formula  space group  system  experiment  functional  volume per atom [Å3/atom]
Pd3Ir3GeSi2  P-6  -  -  SevenNet-0 (machine-learned potential)  14.7
H2InI2Br3  P1  -  -  rVV10  30.8
ZrTiAg2Si4  P4mm  -  -  BLYP  17.4
Zr3S2Se2Te2  P3m1  -  -  LDA  24.2
cubic perovskite strontium metasilicate  -  -  SrSiO3 (C2/c): volume 14.92 Å³/atom (293 K, diffraction)  LDA  9.5
HgInPTe  R3m  +3% biaxial strain in the (10-10) plane  -  LDA  29.9
SbAlPAs  P-4m2  -  -  r2SCAN  26.2
TaNbAsBi  Pmm2  -  -  PBEsol  19.8